Calculated properties

Calculations on Cd3SeS2 (Cmc21) with r2SCAN+rVV10 yield a modulus of elasticity in shear of 15 GPa and a tensile modulus of 42 GPa.
Calculations on VSI (Pnma) with r2SCAN+rVV10 yield a modulus of elasticity in shear of 22 GPa and a tensile modulus of 53 GPa.
Calculations on La5Fe2Ga (I4/mcm) with r2SCAN meta-GGA yield a modulus of elasticity in shear of 16 GPa and a tensile modulus of 42 GPa.
With r2SCAN meta-GGA, we obtain for CsMg(BF4)3 (R-3) a modulus of elasticity in shear of 6 GPa and a tensile modulus of 15 GPa.
Calculations on Li2MoTcO6 (R3) with r2SCAN+U yield a modulus of elasticity in shear of 100 GPa and a tensile modulus of 244 GPa.
Calculations on SrTmCuFeO5 (P4mm) with r2SCAN+U yield a modulus of elasticity in shear of 67 GPa and a tensile modulus of 173 GPa.
With r2SCAN meta-GGA, we obtain for Be4SiP4 (P-43m) a modulus of elasticity in shear of 73 GPa and a tensile modulus of 178 GPa.
With r2SCAN meta-GGA, we obtain for Co3Ni4 (I4/mmm) a modulus of elasticity in shear of 103 GPa and a tensile modulus of 269 GPa.
Calculations on TiAg4 (I4/m) with r2SCAN meta-GGA yield a modulus of elasticity in shear of 43 GPa and a tensile modulus of 114 GPa.
Calculations on BaMgSbBr (P4/nmm) with r2SCAN meta-GGA yield a modulus of elasticity in shear of 17 GPa and a tensile modulus of 44 GPa.
Calculations on Hf2Ti2Pd (I4/mmm) with r2SCAN meta-GGA yield a modulus of elasticity in shear of 46 GPa and a tensile modulus of 123 GPa.
Calculations on PaMn2GaGe (I4mm) with r2SCAN meta-GGA yield a modulus of elasticity in shear of 44 GPa and a tensile modulus of 114 GPa.
With r2SCAN+rVV10, we obtain for KGaSe2 (I-4m2) a modulus of elasticity in shear of 22 GPa and a tensile modulus of 55 GPa.
With r2SCAN meta-GGA, we obtain for Mn2NiAs2 (P-4m2) a modulus of elasticity in shear of 45 GPa and a tensile modulus of 115 GPa.
Calculations on Co6Ni6H5 (P-3m1) with r2SCAN meta-GGA yield a modulus of elasticity in shear of 84 GPa and a tensile modulus of 224 GPa.
Calculations on Sc3PdH4 (P4/mmm) with r2SCAN meta-GGA yield a modulus of elasticity in shear of 54 GPa and a tensile modulus of 138 GPa.
Calculations on CdC2Br2 (P-3m1) with r2SCAN+D4 yield a modulus of elasticity in shear of 23 GPa and a tensile modulus of 57 GPa.
With r2SCAN meta-GGA, we obtain for ZnWN2 (P63mc) a modulus of elasticity in shear of 133 GPa and a tensile modulus of 343 GPa.
Calculations on CrSi2 (I4/mmm) with r2SCAN meta-GGA yield a modulus of elasticity in shear of 191.3 GPa and a tensile modulus of 442 GPa. Experiment gives CrSi2 (P6222) a shear modulus of 147 GPa and a Young's modulus of 354.6 GPa (single crystal).
Calculations on NaMg5Ni2O8 (R-3m) with r2SCAN+U yield a modulus of elasticity in shear of 93 GPa and a tensile modulus of 234 GPa.
With r2SCAN meta-GGA, we obtain for LaMoN3 (Pna21) a modulus of elasticity in shear of 48 GPa and a tensile modulus of 124 GPa.
With r2SCAN meta-GGA, we obtain for Y2ScZrO5N (P-6m2) a modulus of elasticity in shear of 77 GPa and a tensile modulus of 200 GPa.
With r2SCAN meta-GGA, we obtain for Ti2SiAs (Cmcm) a modulus of elasticity in shear of 81 GPa and a tensile modulus of 201 GPa.
With r2SCAN meta-GGA, we obtain for W7Mo (R-3m) a modulus of elasticity in shear of 158 GPa and a tensile modulus of 406 GPa.
With r2SCAN+rVV10, we obtain for Sc4CoPd3Bi4 (P-43m) a modulus of elasticity in shear of 43 GPa and a tensile modulus of 113 GPa.
With r2SCAN meta-GGA, we obtain for BaCoZnAs2 (I-4m2) a modulus of elasticity in shear of 27 GPa and a tensile modulus of 70 GPa.
Calculations on Sr3VO6 (Cmc21) with r2SCAN meta-GGA yield a modulus of elasticity in shear of 28 GPa and a tensile modulus of 74 GPa.
With r2SCAN meta-GGA, we obtain for Ba2NbMoO6 (Fm-3m) a modulus of elasticity in shear of 100 GPa and a tensile modulus of 252 GPa.
Calculations on TiFe2Zn (Fm-3m) with r2SCAN meta-GGA yield a modulus of elasticity in shear of 42 GPa and a tensile modulus of 113 GPa.
With r2SCAN+rVV10, we obtain for K3Mg3Co5Ir4O24 (P312) a modulus of elasticity in shear of 23 GPa and a tensile modulus of 60 GPa.
With r2SCAN meta-GGA, we obtain for CeLu2MgN4 (Cmmm) a modulus of elasticity in shear of 105 GPa and a tensile modulus of 260 GPa.
With r2SCAN meta-GGA, we obtain for TiCoB4 (Cmmm) a modulus of elasticity in shear of 167 GPa and a tensile modulus of 413 GPa.